Calculated properties

Compound & Symmetry & Case & Method & Remark & Result & experimental value \\
\hline
tetragonal GeHfO₈SiZr & I4̄m2 & biaxially strained by +1.2% in the (001) plane & GGA-PBE & doubtful & direction-averaged hole mass m_h (harmonic mean) 2.565 m_e & - \\
trigonal C₄Cs₄CuRh & P3̄m1 & biaxially strained by +4.5% in the (112̄0) plane & GGA-PBEsol & doubtful & direction-averaged hole mass m_h (harmonic mean) 3.473 m_e; E_strained − E_unstrained 40.51 meV atom⁻¹ & - \\
rhombohedral C₂TiW & R3̄m & - & CHGNet 0.3.0 (machine-learned potential) & - & V/N 10.4 Å3/atom & - \\
rock-salt BaS & - & - & GGA-PBE & without LO-TO splitting & highest optical phonon frequency at Γ 137 cm^-1 & highest zone-centre phonon = 150 cm⁻¹ (infrared reflection TO mode) \\